First-principles data

## Mg3Hg2SSe4 (R3m)
HSE results
average volume per atom: 27 Å^3/atom

## Ca5OSe4 (I-4m2), on the lattice of Cd5OSe4
LDA results
calculated energy band gap: 2.5 eV

## Ta5Co (Cmmm)
AM05 results
total magnetic moment per atom: 0.1 μ_B/atom

## rhombohedral ordered Si₂.₅Ge₁.₅C (No. 160), pressurized to 6 GPa
r²SCAN results
calculated energy band gap: 0.0 eV

## orthorhombic IrPTe (No. 31)
GGA-PBEsol results
ΘD (elastic): 371.2 K

## tetragonal ordered Al₀.₅Ga₀.₅Te (No. 123)
HSE results
N(E) within ~0.4 eV of EF: 0.340 states/eV per atom
maximum phonon frequency at Γ (simulation cell): 148.2 cm⁻¹

## Mg2Cd3ZnS6 (P-4m2)
GGA-PBEsol results
ΘD (elastic): 265.0 K

## fluorite-type SrCl₂ (No. 225)
GGA-PBEsol results
direction-averaged lattice contribution to the thermal conductivity at 300 K: 2.953 W/(m K)
average lattice thermal conductivity of the isotopically pure crystal at 300 K: 2.977 W/(m K)
experiment: thermal conductivity = 2.3 W/(m K) (300 K)

## orthorhombic Na₅LiTePo₂ (No. 44)
GGA-PBEsol results
average volume per atom: 32 Å^3/atom

## CsKPtC2 (P3m1)
PET-OMat-S (machine-learned potential) results
average volume per atom: 28 Å^3/atom

## monoclinic Li₂CdSiS₃Te (No. 8)
r²SCAN results
effective mass of electrons: 0.26 mₑ

## rhombohedral ordered CdSe₀.₂Te₀.₈ (No. 160), -3% isotropic strain within the (0001) plane
Stillinger-Weber (force field) results
remark: without LO-TO splitting
highest Γ-point phonon frequency: 244 cm⁻¹

## trigonal Zr₂N₂Se (No. 164)
AM05 results
average volume per atom: 15 Å^3/atom

## orthorhombic V₄AuGa (No. 65)
GGA-PBEsol results
N(E) within ~0.2 eV of EF: 1.183 states/eV per atom
VRH shear modulus G: 60.00 GPa
E_Hill: 162.5 GPa
unscreened plasma energy averaged over polarisation directions: 3.486 eV
⟨ρλ⟩ (orientational average): 9.888 10⁻¹⁶ Ω m²
Poisson's ratio from the Hill-averaged bulk and shear moduli: 0.354

## MgRuO4 (P2/c)
r²SCAN results
average volume per atom: 11 Å^3/atom

## NaBa2TlI6 (R3)
PET-MAD-S 1.6 (machine-learned potential) results
K0: 13 GPa